Computed values

Cu8Se(1 0 0) slab (I4/mmm, tetragonal), 7.8 Å slab; r2SCAN; mean nearest-neighbour (NN) spacing 2.422 Å; slab thickness between the outermost nuclei 7.836 Å; shortest interatomic distance d_min 2.381 Å
Sn4S6SeTe (R3m, rhombohedral), neutral sulfur-site vacancy (VS) (site 2 of 2), periodic cell with 24 atoms; HSE06; calculated largest energy gap near the Fermi level 0.317 eV; calculated occupied-unoccupied gap 0.317 eV
La5P4Sb (C2/m, monoclinic); PET-OMAD-S (machine-learned potential); Hill shear modulus 25.47 GPa; E_Hill 67.64 GPa; polycrystalline Poisson's ratio ν (Hill average) 0.328; polycrystalline longitudinal elastic wave velocity vl 4.243 km s⁻¹; transverse elastic wave velocity in the polycrystal 2.148 km s⁻¹; Debye temperature from elastic wave velocities 235.3 K
RuAl2(0 0 1) slab (I4/mmm, tetragonal), 8.4 Å slab; HSE06; calculated bandgap 0.00 eV; vs measured: bulk RuAl2 (Fddd): band gap 0.3 eV (polycrystal, 95% dense, Arrhenius fit of resistivity above 500 K)
HfSHBr, niobium incorporated on the hafnium sublattice (NbHf) in a sheet, 1 out of 9; r2SCAN; calculated largest energy gap near the Fermi level 1.579 eV; calculated occupied-unoccupied gap 0.000 eV
Ba2SeTe(1 1 0) slab (P4/mmm, tetragonal), 10.1 Å slab; PET-OMat-S (machine-learned potential); surface energy σ 0.24 J m-2
SrYPt2P2 (P-3m1), (11-20) surface, 6.1 Å film; HSE06; calculated bandgap 0.00 eV
RuB(10-10) slab (P6_3/mmc, hexagonal), 4.9 Å slab; SG4 (remark: doubtful: it includes the strain energy of another functional's geometry); surface energy σ 2.64 J m-2
Al4HfZr2C6(10-11) slab (R-3m, rhombohedral), 8.6 Å slab; r2SCAN+SOC; calculated bandgap 0.00 eV
Ca3RhSn3 (C2/m, monoclinic); PBEsol; volume 26.0 Å^3/atom
HfZr2Rh3(0 1 0) slab (Immm, orthorhombic), 8.7 Å slab; HSE06; near-Fermi-level density of states (DOS, window half-width ≈ 0.2 eV) 0.630 states/eV per atom
CaAcOsO6 (P312, trigonal), sulfur incorporated on the oxygen sublattice (SO), 1 out of 18; r2SCAN; near-Fermi-level density of states (DOS, window half-width ≈ 0.4 eV) 0.310 states/eV per atom; electron spin polarization in an energy window around EF 50.43 %; total spin magnetic moment of the cell 3 μ_B; largest local spin magnetic moment μ_spin 0.858 μ_B